Simulation summary

amorphous In-Zn oxide (In:Zn = 5:1), H atom (neighbours Zn at 1.77 Å (which has 3 O), In at 1.95 Å (5 O); nearest O at 2.74 and 2.82 Å; H at 1.74 Å) at an O vacancy holding two H (charge +1; as two H on metals; the missing O was bonded to 4 In and 1 Zn; nearest metals Zn at 1.9 Å, In at 2.4 Å, In at 2.6 Å, In at 2.8 Å and In at 2.8 Å) by HSE06 on r2SCAN geometries (remark: a learned potential made the glass; the structure isn't a minimum in HSE06; this form is never the stable one in HSE06) → isotropic ¹H HFCC 423 MHz, principal hyperfine parameter Aii of ¹H (smallest in magnitude) 420 MHz, middle eigenvalue of the ¹H hyperfine matrix (ordered by magnitude) 422 MHz, ¹H hyperfine coupling tensor principal component (largest in magnitude) 429 MHz
zinc blende GaN with B on 25% of the cation sites, stress-free, one quasi-random Ga36B12N48 cell by HSE06 on r2SCAN+rVV10 geometries (remark: this method missed its lab check) → calculated bandgap energy (counting any defect levels) 3.77 eV
α-cristobalite SiO2(101) with 4.9 Q³ silanols/nm², surface O atom (bonded to Si, and to Hf of the adsorbate; 0.4 Å below the adsorbate-free surface's top heavy atom) beside the adsorbed product of the step O-Hf(NEt2)3* + H → O-Hf(NEt2)2(NEtCHMe)* + H2 (earlier: Hf(NEt2)4 binds at O-H and loses NEt2 as HNEt2), coverage = 0.61/nm2 by HSE06 ΔSCF on r2SCAN+rVV10 geometries (remark: its lab check passed, but had no case like this; the product may have lower forms) → EB(O 1s) (adsorbate-free surface E_vac = 0, calibrated to one experimental line) 536.30 eV, O 1s chemical shift referenced to the substrate's own O 1s line -1.65 eV
substitutional N at the O site in amorphous InGaZnO4, site: O, original neighbors: Ga 1.88 Å, Ga 1.96 Å, Zn 2.08 Å, In 2.28 Å by HSE06 hybrid DFT (remark: a learned potential made the glass; not checked against measurements, and a related check on crystals missed; the RPA puts such levels lower in energy; one site in one model) → (-/+) level's depth below the conduction band minimum 0.74 eV
bare c(4×4)β-reconstructed GaAs(001) surface, neutral Zn atom on Ga's site, in-plane supercell area 1.28 nm² by RPBE//r2SCAN+rVV10 (remark: r2SCAN+rVV10 missed its lab check; may include the trapping of the dopant's carrier) → segregation energy from the ninth atomic layer to the third atomic layer (negative if favourable) -0.01 eV, segregation energy from the ninth atomic layer to the fifth atomic layer (negative if favourable) 0.12 eV, segregation energy from the ninth atomic layer to the seventh atomic layer (negative if favourable) 0.01 eV
Cr3Si-type Mo3Si by rev-vdW-DF2 in VASP → heat of formation -0.31 eV per atom [experiment: formation enthalpy = -116.4 kJ/mol, or -0.3016 eV/atom (298 K, Knudsen effusion)]
loss of one H atom from adsorbed Si2H6 to the Ru(0001) surface, leaving SiH3SiH2* and H*, at an oxygen precoverage of 5.9 atoms per nm², slab cell with a surface area of 1.02 nm² by r2SCAN+rVV10//rev-vdW-DF2 (remark: not checked against measurements; an adsorbate has partly split; it may split as it lands) → reaction energy with each species adsorbed separately 0.03 eV
gaseous ClCO, name: chloroformyl radical by ωB97X-D3(BJ) → Hirshfeld charge on C 0.14 e, Hirshfeld charge on O -0.14 e, Hirshfeld charge on Cl 0.00 e, Hirshfeld spin population on the C atom 0.51, Hirshfeld spin population on the O atom 0.19, Hirshfeld spin population on the Cl atom 0.29